DFT results

As measured, unstrained SrS (Fm-3m) has a band gap of 4.1 eV (298 K).
Q: What does GW (G₀W₀@PBE) give for rocksalt strontium sulfide [#225] (biaxially strained by -1.5% in the (001) plane)?
A: The calculated Eg is 3.78 eV.

In experiments on unstrained CaSi2 (P-3m1), the volume is 22.25 Å³/atom (diffraction).
Q: What does PET-OMat-S (machine-learned potential) give for 3R-CaSi2 [R-3m] (+2.4% uniaxial strain along [11-20])?
A: The mean atomic volume is 22.9 Å^3/atom.

Q: What does DFT (PBEsol) give for layered hexagonal MgMoN2 (under an applied pressure of 8 GPa) (remark: without LO-TO splitting)?
A: The ω_max(Γ) is 808 cm^-1.

In the lab, K2Se (Fm-3m) shows a volume of 37.69 Å³/atom (diffraction).
Q: What does DFT-LDA give for antifluorite K2Se [Fm-3m]?
A: The mean atomic volume is 34.4 Å^3/atom.

Experiment gives unstrained LiBaF3 (Pm-3m) a band gap of 9.8 eV.
Q: What does WC give for inverse perovskite lithium barium fluoride (ε_[001] = +3%, uniaxial)?
A: The calculated direct band gap is 6.337 eV.

Measurements on Mg0.5Zn0.5O (alloy) find a band gap of 4.5 eV (film, metastable solid solution).
Task: estimate the DFT (PBE) result for ordered Mg0.5Zn0.5O [#187] (ε_[1-100] = +2%, uniaxial).
Answer: calculated Eg 1.15 eV

As measured, LiInO2 (I41/amd) has an optical gap of 4.0 eV (from a Tauc plot, at an unstated temperature, by diffuse reflectance, on a powder).
Task: estimate the HSE06@PBE result for LiInO2 (lithium indium oxide) [#141] (biaxially strained by +2% in the (001) plane).
Answer: calculated Eg 3.38 eV

Task: estimate the GFN1-xTB (tight binding) result for Cu (copper) (biaxially strained by -1.6% in the (001) plane).
Answer: strain energy per atom 1.637 meV/atom and average in-plane stress (σxx + σyy)/2 (tensile > 0) -1.192 GPa

Q: What does LDA (VWN) give for IrCu [P-6m2]?
A: The ab-plane ρ × λ is 5.886 10⁻¹⁶ Ω m² and the ρλ along the c-axis is 7.806 10⁻¹⁶ Ω m².

Q: What does DFT (PBEsol) give for ordered CdS0.5Se0.5 [#115]?
A: The effective mass of electrons is 0.07 mₑ.

Task: estimate the DFT-LDA result for C49 HfSi2 [Cmcm].
Answer: density of states within about 0.2 eV of the Fermi energy 0.229 states/eV per atom

Experimentally, SiC (hexagonal, P63mc) has a Vickers hardness of 2500 kgf/mm² (load 50-1000 g). Experimentally, SiC (phase not stated) has a Poisson's ratio of 0.17 (dense ceramic), a longitudinal speed of sound of 11.6 km/s and a transverse speed of sound of 7.43 km/s (ultrasonic).
Task: estimate the DFT (PBEsol) result for 2H-SiC [P63mc].
Answer: elastic stiffness c33 546.7 GPa, elastic stiffness c44 150.5 GPa, Poisson's ratio (Hill) 0.173, Vickers hardness HV from an empirical formula 27.98 GPa, polycrystalline longitudinal elastic wave velocity vl 12.07 km s⁻¹ and polycrystalline shear wave velocity 7.587 km s⁻¹

Measurements on ZnSe (F-43m) find a volume of 22.55 Å³/atom (diffraction).
Task: estimate the DFT (PBEsol) result for ZnSe (zinc selenide).
Answer: mean atomic volume 22.4 Å^3/atom

Q: What does PBEsol+D3 give for In2AlN3 [#119]?
A: The harmonic mean of the directional hole effective masses is 0.213 mₑ.

Task: estimate the DFT (PBEsol) result for TiCu2Ga [#225].
Answer: mean atomic volume 13.1 Å^3/atom

Task: estimate the DFT (r2SCAN) result for TaMoC2 [P-6m2].
Answer: resistivity ρ at 300 K 37.5 uOhm cm

Task: estimate the DFT (PBEsol) result for MgGeN2 (magnesium germanium nitride) [#160] (biaxially strained by +2.4% in the (0001) plane).
Answer: elastic stiffness c44 56.64 GPa, strain energy per atom 12.97 meV/atom, average in-plane stress (σxx + σyy)/2 (tensile > 0) 7.138 GPa, Poisson's ratio (Hill) 0.262, polycrystalline longitudinal elastic wave velocity vl 7.002 km s⁻¹ and polycrystalline shear wave velocity 3.976 km s⁻¹

Q: What does DFT (PBEsol) give for rhombohedral aluminum carbide (biaxially strained by -1% in the (0001) plane)?
A: The static dielectric constant ε0 is 16.7.

Q: What does EAM (force field) give for MgAl7 [P-6m2]?
A: The mean atomic volume is 17.5 Å^3/atom.

Q: What does DFT (PBEsol) give for InBN2 [#115]?
A: The harmonic mean of the directional hole effective masses is 0.294 mₑ, the Hill shear modulus is 114.5 GPa, the polycrystalline Young's modulus (Hill) is 292.6 GPa, the elastic stiffness c11 is 399.9 GPa and the elastic stiffness c12 is 73.41 GPa.

Task: estimate the DFT-LDA result for NaHg2 [#227] (at the lattice parameters of NaAg2).
Answer: lowest zone-center optical phonon frequency (negative if imaginary) -35.47 cm^-1

Task: estimate the DFT (r2SCAN) result for cubic perovskite cesium calcium fluoride.
Answer: calculated Eg 7.98 eV

Task: estimate the GW (G₀W₀@PBE) result for antifluorite sodium sulphide [#225] (biaxially strained by -1% in the (001) plane).
Answer: calculated Eg 4.26 eV

Q: What does LAK give for B2 cobalt aluminide?
A: The density of states within about 0.2 eV of the Fermi energy is 0.333 states/eV per atom and the ⟨vF⟩ is 3.014 10⁵ m/s.